First-principles data

When MnPd2Zn (Fm-3m, no. 225) is calculated with TM, the D(E) averaged from about 0.2 eV below to about 0.2 eV above EF is 0.552 states/eV per atom, the avg. Fermi velocity vF is 5.197 10⁵ m/s, the spin polarisation in the vicinity of the Fermi level is -37.29 % and the largest local spin magnetic moment μ_spin is 3.887 Bohr magnetons.
We ran vdW-DF-cx on C10H9N3 (P-1, no. 2) and found that its computed bandgap is 2.58 eV.
We ran DFT (PBEsol) on Cr2NiS4 (C2/m, no. 12) and found that its volume is 14.5 Å3/atom.
We ran hybrid DFT (HSE06) on CN4Ru2Ta3 (P3m1, no. 156) and found that its D(E) averaged from about 0.2 eV below to about 0.2 eV above EF is 0.500 states/eV per atom.
We ran hybrid DFT (HSE06) on Nb7O30W6 (P3, no. 143) and found that its heat of formation is -2.24 eV/atom.
We ran BLYP on nickel (-0.75% [111] uniaxial strain) and found that its magnetic moment per atom is 0.59 μB per atom. As measured, unstrained Ni (Fm-3m) has a saturation moment per atom of 0.62 μB (experimental value quoted from the CRC Handbook).
When BGa2N3 (Imm2, no. 44) is calculated with DFT (r2SCAN), the a is 2.959 Å, the length of lattice vector b is 8.888 Å, the cell parameter along the c axis is 4.275 Å, the ρ is 5.680 g/cc, the mean NN distance is 1.706 Å and the distance from nitrogen to the closest atom in its first coordination shell is 1.553 Å.
When Al3O2Sc9 (P-3m1, no. 164) (-2.4% [11-20] uniaxial strain) is calculated with DFT (PBEsol) (remark: doubtful: the average over energy may be far from the value at the Fermi level itself, and can even change the other way), the D(E) averaged from about 0.4 eV below to about 0.4 eV above EF is 0.834 states/eV per atom.
We ran DFT (r2SCAN) on Ba2MgWO6 (I4/mmm) and found that its volume is 13.4 Å3/atom. When Ba2MgWO6 (Fm-3m) is measured, the volume is 13.32 Å³/atom (diffraction).
We ran DFT (PBEsol) on Ag2Co3Ti2 (R3m, no. 160) and found that its volume is 13.8 Å3/atom.
We ran DFT (PBEsol) on IrRu5 (Cmmm, no. 65) (using the Fe5Ir cell parameters) and found that its D(E) averaged from about 0.2 eV below to about 0.2 eV above EF is 1.372 states/eV per atom.
When CGeLaZn2 (Cmcm, no. 63) ((001)-plane biaxial strain: +0.8%) is calculated with DFT (r2SCAN), the reflectivity at 589 nm is 44.14 %, the n(589 nm) is 3.116, the extinction coefficient k at 589 nm is 2.318, the n(193 nm) is 1.250 and the extinction coefficient k at 193 nm is 2.048.